Computed values

rev-vdW-DF2 gives AgBi(CO3)2 (R3m) a formation energy of -1.19 eV/atom.
r2SCAN+rVV10 gives BeTe (beryllium telluride) (#58) a formation energy of -0.38 eV/atom.
DFT (r2SCAN) predicts that Ca2OCl2 (#14) has a formation energy of -2.92 eV/atom.
DFT (r2SCAN) gives AlB2-type MgB2 a formation energy of -0.18 eV/atom. Experiment gives MgB2 (P6/mmm) a formation enthalpy of -51.5 kJ/mol (calorimetry).
DFT (r2SCAN) gives Y3GeS2 (#151) a formation energy of -1.95 eV/atom.
DFT (r2SCAN) gives HfGeO4 (#141) a formation energy of -2.81 eV/atom.
r2SCAN+U predicts that ordered W0.5Mo1.5O3 (#1) has a formation energy of -1.80 eV/atom.
DFT (r2SCAN) predicts that AgScO2 (Pna21) has a formation energy of -2.26 eV/atom.
r2SCAN+U gives FeF5 (iron fluoride) (#87) a formation energy of -1.67 eV/atom.
hybrid DFT (HSE06) predicts that NbHg2SbO6 (#5) has a formation energy of -1.50 eV/atom.
r2SCAN+rVV10 gives ordered Sn0.2Ge0.8Se (#160) a formation energy of -0.23 eV/atom.
DFT (r2SCAN) gives intermetallic Fe3Cu3Zn2 (#123) a formation energy of 0.00 eV/atom.